bismuth niobate in C2/c; DFT (r2SCAN); heat of formation -2.3 eV/atom
P-Ti₃AlC; DFT (r2SCAN); heat of formation -0.7 eV/atom
Be4Si2O7(OH)2 in Cmc21; DFT (r2SCAN); heat of formation -2.7 eV/atom
KNa₂BN₂ in I4/mmm; DFT (r2SCAN); heat of formation -0.7 eV/atom
magnesium orthosilicate in Fd3̄m; DFT (r2SCAN); heat of formation -3.0 eV/atom [measured: formation enthalpy = -2127 kJ/mol (ringwoodite, 298 K)]
MgZnSe₂ in Pmc2₁; r²SCAN+rVV10; heat of formation -1.1 eV/atom
Sc₃B₅O₁₂ in Pmna; DFT (r2SCAN); heat of formation -3.1 eV/atom
lanthanum oxynitrate in Pcca; r²SCAN+rVV10; heat of formation -1.9 eV/atom
calcium orthogermanate in Fddd; DFT (r2SCAN); heat of formation -2.8 eV/atom
Ca₂TiO₄ in I4/mmm; DFT (r2SCAN); heat of formation -3.3 eV/atom
KLi3PbO4 in P-1; DFT (r2SCAN); heat of formation -1.7 eV/atom
Ca₅Ir₂ in C2/c; DFT (r2SCAN); heat of formation -0.3 eV/atom
Ca₂MgAsN in P4/mmm; DFT (r2SCAN); heat of formation -1.2 eV/atom
strontium cobalt tungstate in C2/m; r²SCAN+U; heat of formation -2.6 eV/atom
glaserite-type Cs₃NaMo₂O₈; DFT (r2SCAN); heat of formation -2.3 eV/atom [measured: formation enthalpy = -3000 kJ/mol for Cs3NaMo2O8 (glaserite type, powder, 298.15 K, solution calorimetry in 2 M HNO3)]
Mn(BF₄)F in C2/c; r²SCAN+U; heat of formation -3.0 eV/atom